GaTeCl (Pnnm): calculated and measured properties

Volume: calculated: r2SCAN+D4 29.04 Å³/atom; r2SCAN+D3(BJ)-ATM 29.09 Å³/atom; PBE+D3(BJ) 28.26 Å³/atom; HSE06+D3 27.75 Å³/atom; rev-vdW-DF2 28.93 Å³/atom; PET-MAD-S 1.6+D3(BJ) (machine-learned potential) 28.99 Å³/atom; vdW-DF3-opt2 28.55 Å³/atom; PBE 33.12 Å³/atom; optB86b-vdW 28.81 Å³/atom; r2SCAN 30.18 Å³/atom; r2SCAN+D3(BJ) 28.76 Å³/atom; SevenNet-l3i5+D3(BJ) (machine-learned potential) 29.04 Å³/atom; r2SCAN+rVV10 28.67 Å³/atom; vdW-DF-cx 28.52 Å³/atom | lab: 28.80 Å³/atom (diffraction)